Computed values

DFT-LDA gives FeCoC2O6 [R-3, No. 148] (-2.4% biaxial strain in (0001), no Poisson relaxation) a largest on-site spin moment of 3.413 μ_B and an average in-plane stress (σxx + σyy)/2 (tensile > 0) of -8.093 GPa.
GGA-PBEsol gives spinel cadmium chromium sulfide (moments aligned ferromagnetically) a largest on-site spin moment of 2.685 μ_B. As measured, CdCr2S4 (normal cubic spinel, Fd-3m) has an ordered moment of 3 μB (single crystal, for Cr, 2 K, SQUID magnetometry).
MS2 gives Na2KCrF6 [Fm-3m, No. 225] a largest on-site spin moment of 2.717 μ_B.
GGA-PBE gives Ca5Mn2Sb6 [Pbam, No. 55] a largest on-site spin moment of 3.740 μ_B.
LAK gives CaRuO2Se [P4/mmm, No. 123] (at 15 GPa) (remark: doubtful) a largest on-site spin moment of 0.693 μ_B.
vdW-DF-cx gives CrSBr [Pmmn] a largest on-site spin moment of 2.865 μ_B. Experiment gives CrSBr (Pmmn) an ordered moment of 3.09 μB (orthorhombic FeOCl-type, for Cr, 1.8 K, neutron powder diffraction).
r²SCAN predicts that tetragonal PbVO3 (+0.8% biaxial strain parallel to (110)) has a largest on-site spin moment of 1.010 μ_B, a strain energy of 0.639 meV atom⁻¹ and an average in-plane stress (σxx + σyy)/2 (tensile > 0) of 1.301 GPa.
HSE predicts that Mn4O5 [Cmcm, No. 63] (remark: not the ground state) has a largest on-site spin moment of 4.199 μ_B.